| Formula | Symmetry | Case | Method | Result | lab value |
|---|---|---|---|---|---|
| Al8Ba8NO39Sr7Y9 | Pm | site: Y1 | PBEsol ΔSCF, scaled to measurement | estimated E_abs (Ce³⁺, lowest 4f→5d) 2.52 eV | - |
| AgMo3O10 | P-4m2 | - | r²SCAN+U | net magnetization 0.00 Bohr magnetons per atom | - |
| SbPS3 | P21/c | - | r²SCAN+rVV10 | net magnetization 0.00 Bohr magnetons per atom | - |
| B2O4Ra | C2/m | - | r²SCAN+rVV10 | bulk elastic modulus 87 GPa | - |
| Sr4Bi3F17 | R-3 | - | r²SCAN+rVV10 | average volume per atom 14.0 Å³ per atom | - |
| CsScTe2 | I4/mcm | - | r²SCAN | net magnetization 0.00 Bohr magnetons per atom | - |
| Tl2WO6 | P321 | - | DD-r²SCANH with spin-orbit coupling | DD-r²SCANH Eg(min. direct) − Eg(fundamental) 0.00 eV | - |
| (HBr)(HI) | Pmn21 | - | r²SCAN+rVV10 | average volume per atom 24.9 Å³ per atom | - |
| vanadium aluminum carbide MAX phase | P6_3/mmc | - | r²SCAN | bulk elastic modulus 186 GPa | bulk modulus 201 GPa (MAX phase) |
| Cs4TiO4 (cesium orthotitanate) | I-4 | - | r²SCAN | enthalpy of formation -2.17 eV per atom | - |
| weberite-type La3O7Ta | - | - | HSE | calculated Eg (direct) 5.21 eV; ρ 7.16 g/cc; signed distance to the hull of all other phases (positive above) -44 meV/atom | band gap 4.6 eV (orthorhombic weberite) |
| Ta11Pd20Hg8 | Cm | - | r²SCAN+rVV10 | ρ 14.05 g/cc; signed distance to the hull of all other phases (positive above) 25 meV/atom; cohesive energy (E_coh) 5.12 eV per atom; total DOS at the Fermi energy 0.53 per eV per atom | - |